Nb3Co8 (C2/m) by SevenNet-0 (machine-learned potential) → modulus of rigidity (Hill average) 47.26 GPa, Young's modulus (Voigt–Reuss–Hill average) 131.4 GPa
GaAl2As3 (Imm2) by HSE06@PBE → calculated min. direct gap 2.148 eV
Sc2InAl2N5 (R-3m), neutral In vacancy (V_In), 40-atom host supercell, chemical potentials taken from the elemental phases by DFT (PBEsol) → energy of formation 4.19 eV
ScPdZnAl (F-43m) by DFT (LDA) (remark: doubtful: it includes the strain energy of another functional's geometry) → E_f -0.69 eV atom⁻¹
K2PtCl4 (potassium tetrachloroplatinate) (P4/mmm), neutral K vacancy (V_K), 28 atoms per supercell by DFT (PBEsol) → total magnetic moment per cell 1 Bohr magnetons, largest local spin magnetic moment μ_spin 0.122 Bohr magnetons
LaBiOSe2 (P4/nmm), (100) surface, 8.2 Å film by PBE+D3 (remark: doubtful: it includes the strain energy of another functional's geometry) → specific surface energy 0.64 J/m2
GeSi2(11-20) (P3m1), H-terminated 3.9 Å slab by DFT (PBE) → calculated band gap 2.20 eV
Na2PdC2(11-20) (P-3m1), t_film = 8.9 Å by HSE06@PBE → calculated band gap 1.64 eV [experiment: bulk Na2PdC2 (P-3m1): smallest direct gap = 2.09 eV (powder, diffuse reflectance)]
FeSe (iron selenide) (P4/nmm), 2D sheet, layer count 2 by DFT (r2SCAN) (remark: doubtful) → work function 4.50 eV [experiment: FeSe (P4/nmm): work function = 5.05 eV (on the (001) face, by laser photoemission, on a cleaved crystal)]
SbPO4 (P21/m), sheet, 1 layer by HSE06@PBE → calculated band gap 5.93 eV
Ga2AlP2As (P3m1) by SevenNet-0 (machine-learned potential) (remark: without LO-TO splitting) → highest optical phonon frequency at Γ 392 cm⁻¹
Ta2NbW3C5 (P1) by PET-MAD-S 1.6 (machine-learned potential) → modulus of rigidity (Hill average) 145.0 GPa, Young's modulus (Voigt–Reuss–Hill average) 374.9 GPa, highest Γ-point phonon frequency of the simulation cell 680.6 cm⁻¹, mixing enthalpy with respect to Cm Nb3W3C5 and Cm Ta3W3C5 0.463 meV atom⁻¹, VRH Poisson's ratio 0.293, polycrystalline longitudinal sound velocity 5.905 km/s
Si4Ge3C (P-43m) by DFT (PBE) → N(E) within ~0.4 eV of E_F 0.079 states/eV per atom
Ga4N2PAs (P3m1), neutral N vacancy (site 2 of 2), 32-atom cell by DFT (PBE) → average outward breathing displacement of the defect's nearest neighbours -0.092 Å, maximum host-atom displacement 0.646 Å
S (sulfur) (P3_121) by DFT (LDA) → calculated widest band gap in the vicinity of the Fermi level 2.375 eV, calculated electronic gap between occupied and empty levels 2.375 eV [experiment: S (Fddd): band gap = 2.6 eV (300 K)]
MgCdSn2P4 (I-4), Sb at the Cd position (Sb_Cd), 1 out of 4 by DFT (LDA) → calculated electronic gap between occupied and empty levels 0.000 eV
η2-AlCu (C2/m), (010) surface, 4.0 Å film by DFT (LDA) → mean NN distance 2.454 Å, geometric slab thickness excluding atomic radii 2.221 Å, minimum nearest-neighbour distance 2.413 Å
In2AlN3 (P3m1), Ge at the Al position (Ge_Al) (site 2 of 2), 1 out of 6 by DFT (LDA) → calculated electronic gap between occupied and empty levels 0.000 eV
Mg2SiSe6S (R3), 2D sheet, layer count 2 by hybrid DFT (HSE06) (remark: doubtful: the step to a band edge, which was taken from another method's bands, may not hold here) → calculated band gap 0.89 eV
AlNbO4 (Cmc21) by WC (remark: doubtful) → m_h* (harmonic average over directions) 1.447 m_0
V2O5 (vanadium pentoxide) (Pnma), N at the O position (N_O) (site 2 of 4), 1 out of 20 by DFT (PBE) → cell length a 8.107 Å, lattice constant b 6.541 Å, length of lattice vector c 7.850 Å, mean shortest interatomic distance from the doping site 1.673 Å, volume change per atom -4.051 %
Li12Cl9IBr2 (C2/m) by PBE+D3(BJ) → E_f -1.88 eV atom⁻¹
Cd3HgTe4 (Cm) by HSE06@PBE → calculated band gap 0.99 eV [experiment: Cd0.75Hg0.25Te (alloy, F-43m): optical gap = 1.03 eV (film, electrodeposited, annealed at 300 C, optical absorption)]
CsI3 (cesium triiodide) (Pnma) by DFT (PBEsol) → cell length a 10.83 Å, lattice constant b 6.797 Å, length of lattice vector c 10.10 Å, calculated density 4.585 g/cm3, mean NN distance 3.129 Å, minimum nearest-neighbour distance 2.882 Å [experiment: a = 11.09, b = 6.86, c = 9.98 Å (diffraction, on the paper's own axes), density = 4.47 g/cm³]